LDA run on SnPtS2Se2 (space group P2/m, No. 10), ultrathin sheet, 2-layer stack finished: computed smallest valence-to-conduction band gap at the same k-point = 0.953 eV
r²SCANh run on Cs2AuCuO2 (space group C2/m), (010) surface, 11.6 Å film finished: computed smallest valence-to-conduction band gap at the same k-point = 1.791 eV
HSE06@PBE run on PbZnPF (space group P4/nmm, No. 129), (100) facet, film 7.9 angstroms in thickness finished: computed smallest valence-to-conduction band gap at the same k-point = 1.937 eV
HSE06 run on α-quartz GeO2 (space group P3121, No. 152) finished: computed smallest valence-to-conduction band gap at the same k-point = 4.973 eV [observed: band gap 6.6 eV (hexagonal, quartz type)]
PBEsol run on Pb3Se2Te (space group I4/mmm, No. 139), (110) facet, film 6.2 angstroms in thickness finished: computed smallest valence-to-conduction band gap at the same k-point = 0.942 eV
HSE06 run on GeSc2Te4 (space group I-4m2) finished: computed smallest valence-to-conduction band gap at the same k-point = 0.847 eV
HSE06@PBE run on SnPtS4 (space group C2/m, No. 12), ultrathin sheet, 1-layer slab finished: computed smallest valence-to-conduction band gap at the same k-point = 2.576 eV
r²SCAN+rVV10 run on InGa3Se4 (space group Cm, No. 8), ultrathin sheet, 2-layer stack finished: computed smallest valence-to-conduction band gap at the same k-point = 1.786 eV
PBEsol run on HfOS (space group P213, No. 198), (001) facet, film 8.4 angstroms in thickness finished: computed smallest valence-to-conduction band gap at the same k-point = 2.376 eV
HSE06@PBE run on In2GaAl2P5 (space group Cm), (010) surface, 6.0 Å film finished: computed smallest valence-to-conduction band gap at the same k-point = 1.529 eV
HSE06@PBE run on PbSnTe2 (space group P4/mmm, No. 123), (110) facet, film 13.0 angstroms in thickness finished: computed smallest valence-to-conduction band gap at the same k-point = 1.074 eV
vdW-DF2 run on TaVO5 (space group P21/m, No. 11), (010) facet, film 7.5 angstroms in thickness finished: computed smallest valence-to-conduction band gap at the same k-point = 1.725 eV
r²SCAN+D3(BJ) run on BiSbSeTe2 (space group R3m), sheet, 1 layer finished: computed smallest valence-to-conduction band gap at the same k-point = 1.395 eV
HSE06@PBE run on ZrO2 (space group Pca21, No. 29), (100) facet, film 5.3 angstroms in thickness finished: computed smallest valence-to-conduction band gap at the same k-point = 5.632 eV [observed: bulk ZrO2 (monoclinic, P21/c): smallest direct gap 5.3 eV (electron energy loss spectroscopy)]
optB86b-vdW run on Pd3P2S8 (space group P-3m1, No. 164), ultrathin sheet, 3-layer stack finished: computed smallest valence-to-conduction band gap at the same k-point = 1.635 eV
PBE+D3(BJ) run on InGaS2 (space group P63mc, No. 186), ultrathin sheet, 2-layer stack finished: computed smallest valence-to-conduction band gap at the same k-point = 1.508 eV
PBE run on Ba6SiGeI4 (space group Fdd2, No. 43), (010) facet, film 10.7 angstroms in thickness finished: computed smallest valence-to-conduction band gap at the same k-point = 0.413 eV
r²SCAN+D3(BJ) run on Sn2S3Se (space group C2/m, No. 12), ultrathin sheet, 1-layer slab finished: computed smallest valence-to-conduction band gap at the same k-point = 1.358 eV
LDA run on MgZnO2 (space group P4/mmm, No. 123), (110) facet, film 8.5 angstroms in thickness finished: computed smallest valence-to-conduction band gap at the same k-point = 2.665 eV [observed: MgZnO2 (alloy, P63mc): band gap 4.5 eV (film)]
PBEsol run on Ga2PAs (space group P3m1, No. 156), (11-20) facet, film 3.9 angstroms in thickness finished: computed smallest valence-to-conduction band gap at the same k-point = 1.823 eV [observed: GaP0.5As0.5 (alloy, F-43m): smallest direct gap 2.04 eV (polycrystal, 1e+17 carriers per cm³, 300 K, electroreflectance)]
PBEsol+D3 run on theta-Al2O3 (space group C2/m, No. 12) finished: computed smallest valence-to-conduction band gap at the same k-point = 4.554 eV [observed: Al2O3 (α, R-3c): band gap 8.8 eV (direct)]
HSEsol run on CuPt-ordered InGaAs2 (space group R3m, No. 160), (11-20) facet, film 8.4 angstroms in thickness finished: computed smallest valence-to-conduction band gap at the same k-point = 1.516 eV [observed: bulk Ga0.5In0.5As (alloy, F-43m): band gap 0.81 eV]
HSE06 run on wurtzite InN (space group P63mc, No. 186), (10-10) facet, film 9.3 angstroms in thickness finished: computed smallest valence-to-conduction band gap at the same k-point = 0.978 eV [observed: bulk InN (P63mc): band gap 0.7 eV (photoluminescence)]
HSE03 run on In3AlGaN2As3 (space group Cm, No. 8), (010) facet, film 7.8 angstroms in thickness finished: computed smallest valence-to-conduction band gap at the same k-point = 1.204 eV